Ga3Al2P3As2 (R3m) by PBEsol => average volume per atom 21.2 Å³ per atom
MgHg3S4 (I-42m) by r2SCAN => hole conductivity effective mass (directional harmonic mean) 0.266 mₑ
Mn1 Pt8 (I4/mmm) by PBEsol (remark: without LO-TO splitting) => highest phonon wavenumber at q = 0 (without LO–TO splitting) 212 1/cm
Ge1 Se3 Sr2 (P-3m1), lattice parameters set to Sr₂SnSe₃ values by HSE12s => calculated bandgap 2.12 eV
ordered Mg₀.₅Cd₀.₅S (I4₁/amd) by vdW-DF2 => average volume per atom 20.8 Å³ per atom
Zr3NbSi2C2 (P3m1) by PET-OMat-S (machine-learned potential) => min. optical phonon freq. at Γ (imag. as negative) 80.36 1/cm
Pb5SeTe4 (C2/m), +2% biaxial strain in the (010) plane by HSE06 => longest center-to-vertex distance in the Se coordination polyhedron 3.209 Å, out-of-plane strain normal to (010) -1.297 %
Sb1 Sr1 Ti1 (I4/mmm), (110) biaxial strain, ε_∥ = +1%, ε_⊥ = 0 by HSE06 (remark: without LO-TO splitting) => highest phonon wavenumber at q = 0 (without LO–TO splitting) 227 1/cm
rock-salt CdS (Fm-3m), +1% uniaxial strain along [110] by N12 => calculated E_g^dir 1.876 eV [experimental value: unstrained CdS (P63mc): band gap 2.42 eV]
As1 Ba3 H3 Mg3 P2 (R3) by LDA+SOC => calculated E_g^dir 2.016 eV
Mo2 W1 (P-1), (010)-plane biaxial strain: +1.5% by HISS => average volume per atom 15.8 Å³ per atom
Sc4AlGaN2 (P-6m2) by PET-OMat-S (machine-learned potential) (remark: without LO-TO splitting) => highest phonon wavenumber at q = 0 (without LO–TO splitting) 456 1/cm
B2 C2 Mg1 (Pnnm), sheared by +3.6% between the [010] and [001] axes by r2SCAN+D3(BJ)-ATM => min. optical phonon freq. at Γ (imag. as negative) 153.4 1/cm, average high-frequency dielectric constant 7.718, mean long-wavelength refractive index 2.778
Pb1 Sn2 Te4 Zn1 (C2/m) by r2SCAN => average volume per atom 30.7 Å³ per atom
Ca3 Pb1 Sn2 Te6 (C2/m) by HSE06 => formation energy per atom -1.09 eV per atom
Al1 H1 K1 Sb1 (R3m), (0001)-plane biaxial strain: -1% by PET-OMat-S (machine-learned potential) => strain energy E_s 1.356 meV per atom, mean in-plane stress (negative in compression) -0.816 GPa